Computed values

We ran vdW-DF-cx on Ti substituting for Nb in ZrNbC2 (R-3m) (on 1 of 7 sublattice sites) (remark: doubtful: it includes the strain energy of another functional's geometry) and found that its ΔE_sub is -0.43 eV.
We ran PET-MAD-S 1.6 (machine-learned potential) on the (100) face of alpha-rubidium tetrafluoroaluminate (P4/mbm) (10.4 Å thick) and found that its surface energy σ is 0.52 J m⁻².
We ran HSE06@PBE on a two-dimensional structure of 2H-WSSe (P63mc) (1L) and found that its calculated band gap E_g is 2.23 eV. In the lab, WSSe (P3m1) shows an optical gap of 1.89 eV (film, 1 layer, 4 K, reflectance contrast and photoluminescence).
We ran HSE03 on In substituting for Zn in Mg3Zn2O5 (I4/mmm) (25% In) (remark: doubtful) and found that its calculated max. energy gap near E_F is 1.422 eV, its net spin magnetization integrated over the cell is 0.111 μB and its largest local magnetic moment (spin contribution) is 0.026 μB.